Formula & Space group & System & Theory & Remark & Calculated band gap [eV] & experimental value \\
\hline
CdI2-type hafnium disulphide & - & - & mBEEF & - & 1.5 & band gap 1.96 eV (1T octahedral layered) \\
MgZnPbSnS4 & P2/m & +1.2% uniaxial strain along [010] & SCAN0 & - & 1.2 & - \\
InBN2 & I-42d & - & GW (G₀W₀@r2SCAN) & - & 3.0 & - \\
GeSnS2Te2 & P3m1 & on the lattice of TiSnS2Te2 & HISS & - & 0.0 & - \\
thortveitite-type yttrium pyrosilicate & - & - & HSE06 & - & 6.6 & - \\
Ti3RuCN3 & P4mm & - & vdW-DF2 & - & 0.0 & - \\
MoRuNi2 & C2/m & - & HSE06 & - & 0.0 & - \\
In2Al2PBi3 & P-4m2 & - & PBEsol0 & doubtful: the run may have ended in a false, metastable or unconverged electronic or spin state & 0.0 & - \\
ordered Sn0.375Si0.125Ge0.5 & Cm & pressurized to 2 GPa & SCAN & - & 0.0 & - \\
CdInAlO4 & Imma & on the lattice of MgInAlO4 & SCAN0 & - & 4.5 & - \\
ZrAu2CuZn2 & C2/m & - & r2SCAN+SOC & - & 0.0 & - \\
δ-gallium(II) selenide & - & +2% uniaxial deformation along [11-20] & RS-DDH & - & 1.7 & GaSe (P63mc): band gap 3.5 eV (film, 1 layer, 77 K, scanning tunnelling spectroscopy) \\
ZrTaSeTe3 & P3m1 & - & rVV10 & - & 0.0 & - \\
Al4GeHfO10 & Amm2 & pressurized to 5 GPa & PBEsol0+SOC & - & 6.9 & - \\
Ta2GaC MAX phase & P6_3/mmc & +1.2% uniaxial deformation along [1-100] & r2SCAN+SOC & - & 0.0 & - \\
aluminium phosphate & P2_1 & - & HISS & - & 8.3 & AlPO4 (phase not stated): optical gap 8.1 eV \\
La3SeS2 & P-3m1 & - & HSE06 & - & 0.0 & - \\
In2Al3N5 & R3m & - & TASK & - & 2.0 & - \\
antifluorite potassium telluride & - & +1.5% uniaxial deformation along [001] & r²SCAN & - & 2.6 & - \\
Sn5Ge2Si3 & Imm2 & -0.8% biaxial strain in the (100) plane & HSE06 & - & 0.0 & - \\
gallium niobate & I-4 & - & HSE06 & - & 6.6 & - \\
ScIn2GaN4 & C2/m & +3% (010) biaxial strain & MS0 & - & 0.7 & - \\
NaLiAl2Se4 & I-4 & - & SCAN & - & 3.5 & - \\
Sr5MgS6 & C2/m & +2.4% uniaxial deformation along [010] & LDA & - & 2.3 & - \\
Zn3S2Se & I-4m2 & -1.5% (100) biaxial strain & r2SCAN0 & - & 4.0 & - \\
CaHOF & R3m & -0.8% biaxial strain in the (0001) plane & DD-r2SCANH & - & 9.7 & - \\
AgLaPt & P4/nmm & on the lattice of MgLaPt & HSE06 & - & 0.0 & - \\
CaMgHf2O6 & Imm2 & - & GGA-PBEsol & - & 3.7 & - \\
MoCo2 & Cmcm & pressurized to 10 GPa & HISS+SOC & - & 0.0 & - \\
LuCN2F & Cmcm & on the lattice of LaCN2F & HSE06 & - & 4.5 & - \\
MgHg4STe4 & I-4m2 & +1.5% biaxial strain in the (001) plane & HSE06 & - & 0.5 & - \\
ordered PbS0.6Se0.4 & R-3m & - & PBEsol0 & - & 1.1 & - \\